Simulation summary

Mn4N3 [#139] by r2SCAN -> magnetic moment per atom 0.1 μ_B/atom
Li2Ca [Fd-3m] by r2SCAN -> mean atomic volume 28 Å3/atom [measured: volume 28.94 Å³/atom (diffraction)]
Ti3Sn2O10 [Cmm2], (100) surface by r2SCAN -> surface energy 0.8 J m-2
Mg2CdTeSe2 [#156] by r2SCAN+rVV10 -> elastic shear modulus 15 GPa, Young's modulus 41 GPa
V4SiSe4S4 [I-4m2] by r2SCAN+rVV10 -> calculated E_gap 0.0 eV
ThNF (thorium nitride fluoride) [#166] by r2SCAN -> crystallographic density Dx 9.34 g/cm³, energy relative to competing phases -121 meV/atom, energy of cohesion 7.00 eV atom⁻¹
Hf3TiN4 [R-3m], (01-18) surface by r2SCAN (remark: on (01−18), with the saddle 0.58 eV below the gas) -> ΔE‡_diss from H2O(g) (r²SCAN) 0.00 eV
Mo2In [#164] by r2SCAN -> crystallographic density Dx 9.93 g/cm³, energy relative to competing phases 241 meV/atom, energy of cohesion 4.32 eV atom⁻¹, D(EF) 0.62 per eV per atom
Sc3In5 [#65] by r2SCAN -> magnetic moment per atom 0.0 μ_B/atom
Ge4(CO3)Cl6·H2O [#11], (001) surface plane by HSE06, with the vacuum from r2SCAN+rVV10 -> HSE06 electron affinity of the most stable surface 2.81 eV
SrSc4O6 [#63], (130) surface plane by r2SCAN -> non-dissociative CH4 adsorption energy with the r2SCAN functional -0.17 eV
In3VO7 [Cmcm] by r2SCAN+U -> calculated minimum direct band gap 1.92 eV
YAgTe2 [#166], neutral vacancy on the Ag sublattice (VAg) by r2SCAN+rVV10 -> M_tot(with vacancy) − M_tot(pristine) 0.00 μB
SrCa3O4 [Pm-3m], start: r²SCAN by G0W0@r2SCAN -> min. Eg^dir (G0W0, r2SCAN start) 6.09 eV, lowest direct bandgap relative to the fundamental bandgap (one-shot GW from r2SCAN) 0.00 eV
Ba2F5 [#72] by HSE06 -> calculated E_gap 0.0 eV
YCrO3 [Pnma] by r2SCAN+U -> OH adsorption free energy 0.35 eV, oxygen evolution overpotential η 0.72 V, ΔG(OH* → O*) 1.21 eV, absolute deviation of ΔG_O − ΔG_OH from 1.6 eV 0.39 eV
Pb15MnS48 [#1] by HSE06 -> calculated E_gap 0.8 eV
Zr15N16 [P-1] by r2SCAN -> crystallographic density Dx 6.91 g/cm³, energy relative to competing phases 10 meV/atom, energy of cohesion 7.14 eV atom⁻¹, D(EF) 0.29 per eV per atom
NiTa2O6 [P42/mnm] by r2SCAN+U+rVV10 -> enthalpy of formation -2.8 eV atom⁻¹
ZnSnBiAs [#160], (11-23) surface plane by RPBE -> surface energy 0.2 J m-2
CuPtS2 [Pmna], neutral Cu vacancy by r2SCAN -> M_tot(with vacancy) − M_tot(pristine) 0.00 μB
Sr2SiS4 [#11] by r2SCAN -> elastic shear modulus 18 GPa, Young's modulus 48 GPa
Mg2Nb2O7 [#12] by r2SCAN -> enthalpy of formation -2.9 eV atom⁻¹
Sr2ZnTeO6 [C2/m] by HSE06 -> calculated minimum direct band gap 3.54 eV [measured: band gap 4.14 eV (powder, 298 K, diffuse reflectance)]